Compound, measured, Method, Computed E_gap [eV]
trirutile zinc antimonate, "band gap 3.31 eV (single crystal, 295 K, UV-vis absorption edge)", GW (G0W0@r2SCAN), 3.24